First-principles data

As measured, unstrained SnO2 (P42/mnm) has a volume of 11.97 Å³/atom (diffraction). When rutile SnO2 (P42/mnm) (+0.75% biaxial strain in the (100) plane) is calculated with OFR2, the volume per atom is 12.2 Å^3/atom.
We ran DFT-r2SCAN on niobium vanadium nitride (NbV5N3) (Cm, #8) and found that its volume per atom is 10.9 Å^3/atom.